Computed values

[DD-r2SCANH] AuScS2 (space group R-3m): calculated VBM–CBM gap = 2.3 eV
[TPSSh] GaI4In2Na (space group P2/m), uniaxial [001] strain of +1.5%, laterally clamped: calculated VBM–CBM gap = 1.9 eV
[RS-DDH] indium monosulfide (space group Pnnm), +1% (100) biaxial strain, out-of-plane dimension fixed: calculated VBM–CBM gap = 2.1 eV [experimental value: unstrained InS (orthorhombic, Pnnm): band gap = 2.11 eV (single crystal, 10 K, optical absorption)]
[rVV10] Ga4TeSeS2 (space group Cm), +1% biaxial strain in the (100) plane: calculated VBM–CBM gap = 0.2 eV